SrMgS2O8 (R-3, No. 148), -1.5% biaxial strain in the (0001) plane by GGA-PBEsol → volume 11.5 A^3/atom
MoW2N6 (C222, No. 21), at 1.5 GPa by r²SCAN+D3(BJ) (remark: without LO-TO splitting) → highest optical phonon frequency at Γ 1213 1/cm
ScNb3 (P6_3/mmc, No. 194) by r²SCAN → electronic DOS in a window of about ±0.2 eV centered on the Fermi energy 1.113 states/eV per atom
Sr6SiGeO2 (Imm2, No. 44), at 1 GPa by r²SCAN → lowest zone-centre optic mode frequency (negative when imaginary) 10.62 1/cm
Cs2LiInCl6 (P-3m1, No. 164) by PET-OMat-S (machine-learned potential) → lowest zone-centre optic mode frequency (negative when imaginary) 27.66 1/cm
Ca3Ag2Si (P4/mmm), on the lattice of Ca3Ag2Ga by AM05 → electronic DOS in a window of about ±0.2 eV centered on the Fermi energy 0.494 states/eV per atom
ScTiGe (P4/nmm, No. 129) by optB86b-vdW → calculated band-gap energy 0.00 eV
YCu2Si2 (I4/mmm, No. 139) by GGA-PBEsol → volume 15.3 A^3/atom
InGa2Al2As5 (Imm2, No. 44) by MS-PBEl → volume 24.3 A^3/atom
chalcopyrite cadmium germanium diphosphide (I-42d, No. 122), -1.5% uniaxial strain along [001] by r²SCAN → volume 22.4 A^3/atom; vs experiment: unstrained CdGeP2 (I-42d): volume = 22.15 Å³/atom (diffraction)
Ag2In (Fd-3m) by PET-OMat-S (machine-learned potential) → lowest zone-centre optic mode frequency (negative when imaginary) -48.61 1/cm
MgZn3Se2Te2 (P3m1) by vdW-DF-cx (remark: without LO-TO splitting) → highest optical phonon frequency at Γ 302 1/cm
Mg2STe (R3m, No. 160), +4.5% biaxial strain in the (0001) plane, other dimensions held by HSE → calculated band-gap energy 2.32 eV
ScSbSe3 (P2_1/m, No. 11), -2% uniaxial strain along [100] by DFT-LDA → calculated lowest direct band-gap energy E_dir 0.733 eV
Cu3GeN (Pm-3m, No. 221) by N12 → volume 12.2 A^3/atom
MgZnS2 (Pmmn, No. 59) by r²SCAN → enthalpy of formation -1.17 eV per atom